Computed values

Q: What does rVV10 give for D022 TiAl3 (I4/mmm) (at 9 gigapascals)?
A: The electronic density of states near the Fermi level (within about 0.2 eV) is 0.411 states/eV per atom and the Fermi-surface average of v_F is 4.758 10⁵ m/s.

Q: What does PET-OMat-S (machine-learned potential) give for AlBN2 (P3m1) (+1.2% isotropic strain within the (10-10) plane)?
A: The mean atomic volume is 8.5 Å³ per atom.

Q: What does MACE-MPA-0 (machine-learned potential) give for PtRhCu6 (P-6m2) (remark: without LO-TO splitting)?
A: The top zone-centre optical mode is 232 1/cm.

Task: estimate the PBEsol result for AlB2-type TaB2 (P6/mmm).
Answer: ρλ perpendicular to the c-axis 5.777 10⁻¹⁶ Ω m² and ρ_0λ along c 5.428 10⁻¹⁶ Ω m²

Task: estimate the PBEsol result for TaMo2CN2 (P3m1).
Answer: ρλ perpendicular to the c-axis 12.00 10⁻¹⁶ Ω m², ρ_0λ along c 17.22 10⁻¹⁶ Ω m², ν_VRH 0.252, aggregate compressional wave velocity V_P 7.681 km s⁻¹, transverse elastic wave velocity in the polycrystal 4.422 km s⁻¹ and Debye temperature from elastic wave velocities 672.7 K

Q: What does r2SCAN give for SnGe4Pb (I-4m2)?
A: The formation energy from the elements is 0.13 eV per atom.

Task: estimate the LDA result for sinoite (Si2N2O) (at 8 gigapascals).
Answer: average electron effective mass 0.49 m_0

Q: What does r2SCAN give for NiAgRu2 (P4/mmm)?
A: The formation energy from the elements is 0.55 eV per atom.

Q: What does PBEsol give for anatase-type ZrO2?
A: The computed band gap is 3.89 eV.
Measurements on ZrO2 (phase not stated) find a band gap of 5.8 eV (gate oxide).

Task: estimate the PET-OMAD-S (machine-learned potential) result for Pb2Si (Fm-3m).
Answer: G_H 5.48 GPa, Young's modulus (Voigt–Reuss–Hill average) 15.78 GPa, elastic stiffness constant C11 63.00 GPa, elastic stiffness constant C12 33.55 GPa, elastic stiffness constant C44 2.41 GPa and ν_VRH 0.439

Task: estimate the PET-MAD-S 1.6 (machine-learned potential) result for Ba2CuO2Cl (R-3m) (uniaxially strained by +1.5% along [0001]).
Answer: E_strain 0.774 meV/atom and longitudinal stress in uniaxial tension (+) or compression (−) 0.632 GPa

Task: estimate the BLYP result for BPS4 (I-4).
Answer: average electron effective mass 1.91 m_0

Task: estimate the PBEsol result for VWSi4 (Cmmm).
Answer: softest optical mode frequency at q = 0 (negative if unstable) 178.4 1/cm, electron-phonon coupling strength λ 0.178 and mean free path l_e of conduction electrons at 300 K 13.38 nm

Q: What does PET-OMAD-S (machine-learned potential) give for TiNbC2 (P4/mmm)?
A: The G_H is 159.4 GPa, the Young's modulus (Voigt–Reuss–Hill average) is 396.1 GPa, the elastic stiffness constant C11 is 464.5 GPa, the elastic stiffness constant C12 is 194.2 GPa, the elastic stiffness constant C13 is 106.2 GPa and the elastic stiffness constant C33 is 564.3 GPa.

Task: estimate the GLLB-SC result for rock-salt PbTe (Fm-3m) (at 3 GPa).
Answer: computed direct gap E_g,dir 1.104 eV
When PbTe (rocksalt, Fm-3m) at ambient pressure is measured, the smallest direct gap is 0.32 eV (300 K).

Q: What does MACE-MPA-0+D3(BJ) (machine-learned potential) give for GaBPSb (P3m1)?
A: The K_0 is 82 GPa.

Q: What does LDA give for zinc-blende ZnS?
A: The mean atomic volume is 18.5 Å³ per atom.
Experiment gives it a volume of 19.09 Å³/atom (diffraction).

Q: What does r2SCAN give for YCu (Pm-3m)?
A: The room-temperature resistivity is 18.4 uOhm cm.

Q: What does PET-OMAD-S (machine-learned potential) give for LiInO2 (I41/amd) (+2% biaxial strain in the (001) plane)?
A: The E_strain is 5.855 meV/atom and the ⟨σ_∥⟩ (tension positive) is 4.034 GPa.

Task: estimate the r2SCAN result for ordered Zr0.25Ti0.75N (Pm-3m).
Answer: formation energy from the elements -1.88 eV per atom

Q: What does PBE+SOC give for γ-MoC (P-6m2)?
A: The mean atomic volume is 10.4 Å³ per atom.

Q: What does PET-OMAD-S (machine-learned potential) give for WC-type MoP (uniaxially strained by -0.75% along [1-100])?
A: The mean atomic volume is 14.0 Å³ per atom.
In the lab, unstrained MoP (P-6m2) shows a volume of 14.35 Å³/atom (diffraction).

Q: What does PBEsol give for TaSiC2 (R3m)?
A: The electronic density of states near the Fermi level (within about 0.2 eV) is 0.382 states/eV per atom, the Fermi-surface average of v_F is 3.754 10⁵ m/s, the G_H is 92.65 GPa, the Young's modulus (Voigt–Reuss–Hill average) is 242.2 GPa, the elastic stiffness constant C11 is 400.6 GPa and the elastic stiffness constant C12 is 122.9 GPa.

Q: What does PBEsol give for ScAlNAs (P3m1)?
A: The calculated density is 3.756 g/cm3, the average nearest-neighbor distance is 2.077 angstrom, the a-axis length is 3.756 angstrom, the lattice parameter c is 5.822 angstrom and the Sc-site bond length averaged over the 3 nearest neighbours is 2.184 angstrom.